Computed values

Calculations on GeSb<sub>2</sub>Te<sub>4</sub> [I-4m2] with MACE-MPA-0 (machine-learned potential) yield a mean atomic volume of 32.1 Å3/atom. With PBEsol, we obtain for CaRu2ZrO6 [R32] (at 5 GPa) a mean atomic volume of 10.6 Å3/atom. With PET-MAD-S 1.6 (machine-learned potential), we obtain for ordered Sn<sub>0.25</sub>Si<sub>0.75</sub>C [P-43m] (+0.5% [111] uniaxial strain) a mean atomic volume of 11.7 Å3/atom. Calculations on Sn<sub>2</sub>CuIn [P-6m2] with PBEsol yield a mean atomic volume of 23.1 Å3/atom. Calculations on AlScLa<sub>2</sub>O<sub>6</sub> [P4/mmm] with CHGNet 0.3.0 (machine-learned potential) yield a mean atomic volume of 12.3 Å3/atom. Calculations on Pd<sub>5</sub>La [P6/mmm] with PBEsol yield a mean atomic volume of 18.0 Å3/atom. Measurements on it find a volume of 17.97 Å³/atom (diffraction). Calculations on Pb<sub>3</sub>C<sub>2</sub>Ge [P3m1] with PET-OMAD-S (machine-learned potential) yield a mean atomic volume of 22.2 Å3/atom. With PBE, we obtain for Ag [Im-3m] a mean atomic volume of 18.0 Å3/atom. Experiment gives Ag (Fm-3m) a volume of 16.87 Å³/atom (diffraction). Calculations on ScAlN2 [P3m1] with PBE yield a mean atomic volume of 12.6 Å3/atom. With SevenNet-l3i5 (machine-learned potential), we obtain for monoclinic AlGaO<sub>3</sub> (+0.75% (001) biaxial strain) a mean atomic volume of 10.5 Å3/atom. With rVV10, we obtain for InBSb<sub>2</sub> [P3m1] a mean atomic volume of 26.9 Å3/atom. With PBEsol, we obtain for ZrPbO<sub>3</sub> [P4mm] (+2.4% (100) biaxial strain) a mean atomic volume of 14.8 Å3/atom. As measured, unstrained ZrPbO3 (Pbam) has a volume of 14.27 Å³/atom (100 K, diffraction).